NbSn2S4Se2 (Cm), sheet, 1 layer by r²SCAN (remark: doubtful) => vacuum work function 5.64 eV
3R-GaSe, sheet, 2 layers by HSE06@PBE => calculated band-gap energy 2.35 eV [experiment: GaSe (R3m): band gap 3.5 eV (film, doped, 1 layer, 77 K, Scanning tunnelling spectroscopy)]
Cu₂Ni (Fm3̄m, No. 225) by GGA-PBE => lattice parameter along the a axis 5.500 Å, ρ 7.418 g/cm^3, avg. NN distance rNN 2.381 Å, shortest nearest-neighbor distance 2.381 Å
TaVO5 (P21/m), (010) surface, 3.7 Å film by HSE => calculated band-gap energy 3.32 eV
InY₂(101̄0) surface (P6₃/mmc, No. 194), 13.8 Å film by GGA-PBE => density of states within about 0.2 eV of the Fermi energy 1.002 states/eV per atom
Se₄SnTa (P2/m, No. 10), sheet, 3 layers by DFT-LDA => density of states within about 0.2 eV of the Fermi energy 0.418 states/eV per atom
GaAl2PAs2 (P3m1), neutral Ga vacancy, 24-atom cell by AM05 (remark: doubtful: the moment doesn't fit the electron count, so bands are partly filled on this k-mesh) => M_tot per cell 0.519 Bohr magnetons, largest atomic spin magnetic moment 0.067 Bohr magnetons
RuAl2 (I4/mmm), Fe substituting for Ru, under -0.5% of biaxial strain in the (001) plane, 1 in 9 by GGA-PBE => calculated highest occupied to lowest unoccupied eigenvalue gap 0.000 eV